formula, space group, case, method, remark, ω_max(Γ) [cm-1], experiment
CaLi2InS4, I-42m, -, vdW-DF-cx, doubtful: it relaxed to a cell whose proportions differ from the given one's by over 8%; without LO-TO splitting, 435, -
tetragonal VZn2Ga, P4/mmm, -, PET-OMat-S (machine-learned potential), without LO-TO splitting, 253, -
Ag3AuSe2, R32, "+2% uniaxial strain along [11-20], other dimensions held", PBEsol, without LO-TO splitting, 198, -
delafossite AgAlO2, R-3m, +1.5% shear strain between [0001] and [11-20], r2SCAN, without LO-TO splitting, 712, "unstrained AgAlO2 (3-layer polytype, R-3m): highest zone-centre phonon = 711 cm⁻¹ (powder, Raman)"
hexagonal Ta3Co2In3, P-62m, -, MACE-MPA-0 (machine-learned potential), without LO-TO splitting, 174, -
In4AlP4Sb, Imm2, -, r2SCAN, without LO-TO splitting, 394, -
Li2AlGaI8, C2, "+1.5% uniaxial strain along [001], other dimensions held", r2SCAN, without LO-TO splitting, 339, -
monoclinic SiSSe, C2/m, biaxially strained by -3% in the (001) plane, r²SCAN+D3(BJ), without LO-TO splitting, 592, -
rhombohedral Cd7Se5Te2, R3m, -, r2SCAN, without LO-TO splitting, 197, -
MgCdHg2S4, Cm, -, r2SCAN, without LO-TO splitting, 333, -
hexagonal diamond Si, P63/mmc, +1% uniaxial strain along [0001], PET-MAD-S 1.6 (machine-learned potential), without LO-TO splitting, 504, "unstrained Si (4-layer polytype, P63/mmc): highest zone-centre phonon = 516 cm⁻¹ (powder, Raman at room temperature)"
trigonal NbSnS2Se2, P-3m1, "+2.4% biaxial strain parallel to (0001), zero out-of-plane strain", rVV10, without LO-TO splitting, 320, -
monoclinic K2Cd2OSe2, C2/m, biaxially strained by -1.5% in the (010) plane, SevenNet-0 (machine-learned potential), without LO-TO splitting, 495, -
trigonal Ga5Al3TeSe7, P3m1, biaxially strained by -0.75% in the (0001) plane, r²SCAN+D3(BJ), without LO-TO splitting, 462, -
tetragonal ScGa4N5, I-4m2, -, PBEsol, without LO-TO splitting, 714, -
hexagonal BaRuFeS6, P-6m2, -, r2SCAN, without LO-TO splitting, 421, -
tetragonal FeS, P4/nmm, -, LDA, without LO-TO splitting, 437, -
orthorhombic ReIr5, Cmmm, biaxially strained by +3% in the (001) plane, HSE06, without LO-TO splitting, 200, -
rhombohedral Ga2Se2Te, R-3m, biaxially strained by -0.5% in the (0001) plane, rVV10, without LO-TO splitting, 216, -
CaIn2SnO6, R3, +0.75% biaxial strain in the (10-10) plane, PBEsol, without LO-TO splitting, 587, -
cubic BaSi2, -, biaxially strained by +2% in the (111) plane, r2SCAN, without LO-TO splitting, 341, "BaSi2 (orthorhombic, Pnma): highest zone-centre phonon = 486 cm⁻¹ (film, Raman microscopy)"
rhombohedral LiCuHfBr6, R3, -, PET-OMat-S+D3(BJ) (machine-learned potential), without LO-TO splitting, 257, -
monoclinic SrSnS2, Pm, -, PET-OMat-S (machine-learned potential), without LO-TO splitting, 201, -
tetragonal Ag2InAlSe4, I-4, -, PBEsol, without LO-TO splitting, 339, -